| Compound | Symmetry | System | Method | Remark | Result | lab value |
|---|---|---|---|---|---|---|
| RuCo3NiSi10 | Cm | at 12 GPa | GFN1-xTB (tight binding) | - | volume 13 Å³/atom | - |
| HfO4W | No. 13 | - | MACE-MPA-0 (machine-learned potential) | doubtful: it relaxed to a cell whose proportions differ from the given one's by over 8%; without LO-TO splitting | top optical phonon 678 cm-1 | - |
| iridium diselenide (IrSe2) | No. 164 | - | PBE+D3(BJ) | - | volume 19 Å³/atom | IrSe2 (Pnma): volume 19.35 Å³/atom (diffraction) |
| MgO2Zn | No. 6 | - | HSE06@PBE | - | theoretical smallest direct gap 3.560 eV | MgO2Zn (alloy, P63mc): band gap 4.5 eV (film) |
| cubic BaTiO3 | Pm-3m | - | AM05 | - | mean electron mass 0.55 m_e | BaTiO3 (phase not stated): electron mass 10 m_e (smallest effective mass, slightly oxygen-deficient) |
| MgO6Zn5 | No. 8 | - | MACE-MPA-0 (machine-learned potential) | - | volume 12 Å³/atom | - |
| Al4CuRu | No. 97 | - | PET-OMat-S (machine-learned potential) | - | elastic constant C44 41.94 GPa; Poisson's ratio (Hill average) 0.323 | - |
| Ni2AlAs | Pmc21 | +3% biaxial strain in the (100) plane, other dimensions held | PW91 | - | density of states within about 0.2 eV of the Fermi level 0.424 states/eV per atom; energy relative to the unstrained cell 19.84 meV/atom; mean in-plane stress, positive in tension 7.195 GPa | - |
| Si4TaVZr2 | No. 25 | - | PBEsol | - | energy of formation -0.4 eV/atom | - |
| antiperovskite Ca3OPb | No. 221 | -1% strain applied along the [110] axis | MACE-MPA-0 (machine-learned potential) | without LO-TO splitting | top optical phonon 255 cm-1 | - |
| PbGe3 | P3m1 | on the lattice of SnGe3 | PBEsol | - | mean distance to the nearest neighbour 2.511 Å; mean distance from the Pb site to its 4 nearest neighbours 2.633 Å | - |
| C5Nb2Ta2W | No. 166 | (0001)-plane biaxial strain: -2% | r²SCAN | - | volume 11 Å³/atom | - |
| TlInS2-III | P63/mmc | +1% biaxial strain in the (11-20) plane | B3LYP | - | theoretical smallest direct gap 2.384 eV | unstrained TlInS2 (layered, C2/c): smallest direct gap 2.58 eV (10 K, absorption and reflection spectroscopy) |
| GaInN2 | No. 115 | -3% (001) biaxial strain, out-of-plane dimension fixed | r²SCAN | - | energy relative to the unstrained cell 29.55 meV/atom; mean in-plane stress, positive in tension -12.33 GPa | - |
| CoRu | Cmcm | - | PET-OMat-S (machine-learned potential) | - | lowest optical phonon at the zone centre (negative if imaginary) 136.9 cm⁻¹ | - |
| WTiO4 | P-6m2 | on the lattice of WMoO4 | r2SCAN+D3(BJ)-ATM | - | theoretical band gap 0.0 eV | - |
| Cu3Ir | No. 25 | - | PBEsol | - | mean Fermi velocity 3.809 10⁵ m/s; shear modulus (Hill average) 57.13 GPa; Young's modulus (Hill average) 157.2 GPa; Poisson's ratio (Hill average) 0.376; longitudinal speed of sound in a polycrystal 4.700 km/s; transverse speed of sound in a polycrystal 2.098 km/s | - |
| CdSnO2 | P4/nmm | - | rev-vdW-DF2 | - | volume 16 Å³/atom | - |
| InNi2Sb | No. 4 | 4 GPa | MACE-MPA-0 (machine-learned potential) | - | volume 16 Å³/atom | - |
| La2Sn2O7 | Fd-3m | on the lattice of La2Pt2O7 | HSE06@PBE | - | theoretical band gap 5.0 eV | unstrained La2Sn2O7 (pyrochlore, Fd-3m): band gap 4.3 eV |
| SmTiO2S | P4/mmm | - | PBE | - | density of states within about 0.2 eV of the Fermi level 1.603 states/eV per atom; spin polarisation near the Fermi level 88.52 %; largest spin moment on one atom 5.435 μB | - |
| β-tin(IV) nitride | - | - | HSEsol | - | theoretical smallest direct gap 1.312 eV | Sn3N4 (γ, spinel, Fd-3m): band gap 1.6 eV (direct, approximate) |
| AlAsGaN | No. 156 | +3% strain applied along the [1-100] axis | PBEsol | - | mean transverse strain -0.984 % | - |
| hafnium orthosilicate (HfSiO4) | No. 115 | - | WC | - | theoretical smallest direct gap 2.188 eV | - |
| TaMn4Al8 | I4/mmm | - | r²SCAN | doubtful: it includes the strain energy of another functional's geometry | energy of formation -0.1 eV/atom | - |
| GeO8Si2Sn | No. 5 | (010)-plane biaxial strain: +2% | r²SCAN | - | volume 16 Å³/atom | - |
| CaO2Sr | No. 166 | +2.4% strain applied along the [0001] axis | MACE-MPA-0 (machine-learned potential) | - | energy relative to the unstrained cell 4.536 meV/atom; uniaxial stress, positive in tension 3.865 GPa | - |
| Ge3Si4Sn | No. 8 | +0.8% strain applied along the [010] axis | PBE | - | longest distance from Ge to its first shell of neighbours 2.599 Å; mean transverse strain -0.161 % | - |
| BaHf2O6Sr | No. 65 | +0.75% strain applied along the [100] axis | MACE-MPA-0 (machine-learned potential) | - | energy relative to the unstrained cell 0.577 meV/atom; uniaxial stress, positive in tension 1.670 GPa | - |
| zinc-blende magnesium sulphide | - | - | PBE+SOC | - | theoretical smallest direct gap 3.337 eV | - |
| Mg5Hg3S4Se4 | R3m | - | PET-OMat-S (machine-learned potential) | - | shear modulus (Hill average) 15.72 GPa; Young's modulus (Hill average) 42.46 GPa; elastic constant C11 72.66 GPa; elastic constant C12 36.31 GPa; elastic constant C13 32.35 GPa; elastic constant C33 79.25 GPa | - |
| dimolybdenum nitride (Mo2N) | No. 141 | (001)-plane biaxial strain: -1% | PET-OMat-S (machine-learned potential) | - | volume 12 Å³/atom | unstrained Mo2N (I41/amd): volume 11.76 Å³/atom (diffraction) |